Compound, Space group, System, Method, Result, measured
Sn₃PtSe₈, No. 164, "+1.6% biaxial strain in the (0001) plane, other dimensions held", rev-vdW-DF2, theoretical band gap 0.00 eV, -
wurtzite InN, P63mc, -, DFT-PBEsol, cell volume per atom 15.4 Å³ per atom, volume = 15.39 Å³/atom (diffraction)
MgSiO₃, No. 8, at 2.5 GPa, DFT-PBEsol, electron effective mass m* 0.38 m_0, -
In₃P₂As, No. 156, -, DFT-PBEsol, G_Hill 30.38 GPa; Young's modulus E in the Hill approximation 78.51 GPa; C11 110.2 GPa; C12 43.03 GPa; C13 35.64 GPa; C33 117.5 GPa, -
Mg₄Se₃Te, No. 8, -1.5% biaxial strain in the (001) plane, DFT-PBE, theoretical minimum vertical band gap 2.118 eV, -
InGaPAs, No. 25, -0.5% biaxial strain in the (100) plane, DFT-PBE, lattice parameter a 4.124 Å; b-axis length 4.117 Å; c-axis length 5.851 Å; ρ 4.855 g/cm3; average distance from each atom to its closest neighbor 2.480 Å; minimum first-shell coordination distance d_min of P 2.435 Å, -
HfO₂, No. 137, -, GW (G0W0 from PBE), theoretical band gap 6.13 eV, HfO2 (phase not stated): band gap = 5.68 eV (approximate value)
WMoAl10, P312, -, MACE-MPA-0 (machine-learned potential), lowest Γ-point phonon frequency excluding acoustic modes (imaginary reported as negative) 106.8 cm-1, -
NiFe, C2/m, -0.75% biaxial strain in the (100) plane, DFT-PBE, cell volume per atom 11.2 Å³ per atom, unstrained NiFe (P4/mmm): volume = 11.49 Å³/atom (diffraction)
LuPrSn6, P4/mmm, -, SevenNet-0 (machine-learned potential), E_form -0.44 eV per atom, -
TlInSeTe, No. 46, -, PET-OMAD-S (machine-learned potential), cell volume per atom 29.5 Å³ per atom, -
InGa3O6, Cm, +0.5% biaxial strain in the (001) plane, PET-OMAD-S+D3(BJ) (machine-learned potential), E(ε) − E(0) 0.527 meV atom⁻¹; average in-plane stress (tensile positive) 1.416 GPa, -